Computed values

CdMg4Se4Te (Imm2) | DFT-HSE06 | formation energy: -1.22 eV per atom
TaAl3 (Pm-3m) | WC | calculated band gap: 0.00 eV [experimental value: TaAl3 (I4/mmm): band gap 0 eV (metallic, no gap)]
FeCu4S4 (I-42m), +1% strain applied along the [001] axis | MACE-MPA-0 (machine-learned potential) | lowest optical phonon at the zone centre (negative if imaginary): 84.27 cm⁻¹
MgAg2TiS4 (I-4) | OFR2 | hole mass (harmonic mean over directions): 1.102 m_e
Mg2V2O7 (C2/m) | EV93 (remark: doubtful) | mean electron effective mass: 2.38 electron masses
ZrW2S5Se (Cm), under 3 GPa | rVV10 (remark: without LO-TO splitting) | highest zone-center phonon frequency: 413 cm⁻¹
Cd2MnS3 (P6_3mc), +3% biaxial (11-20) strain at constant perpendicular cell length | DFT-PBEsol (remark: not the ground state) | largest spin moment on one atom: 4.316 μB | energy relative to the unstrained cell: 17.21 meV/atom | mean in-plane stress, positive in tension: 3.699 GPa
Sn2O3 (C2/m), biaxially strained by -2% in the (001) plane | GW (G₀W₀@PBEsol) | calculated band gap: 2.11 eV
NaTaOCl4 (C2) | rVV10 | formation energy: -1.99 eV per atom
MgSn2S3 (Immm) | B1WC | calculated smallest direct gap: 1.252 eV
antiperovskite Ca3SnO (Pm-3m), -4.5% uniaxial strain along [111], other dimensions held | GAM | energy relative to the unstrained cell: 19.16 meV/atom | uniaxial stress, positive in tension: -5.759 GPa
rock salt TaC (Fm-3m), biaxially strained by +1.6% in the (110) plane | rev-vdW-DF2 | volume: 11.3 Å³ per atom [experimental value: unstrained TaC (Fm-3m): volume 11.04 Å³/atom (diffraction)]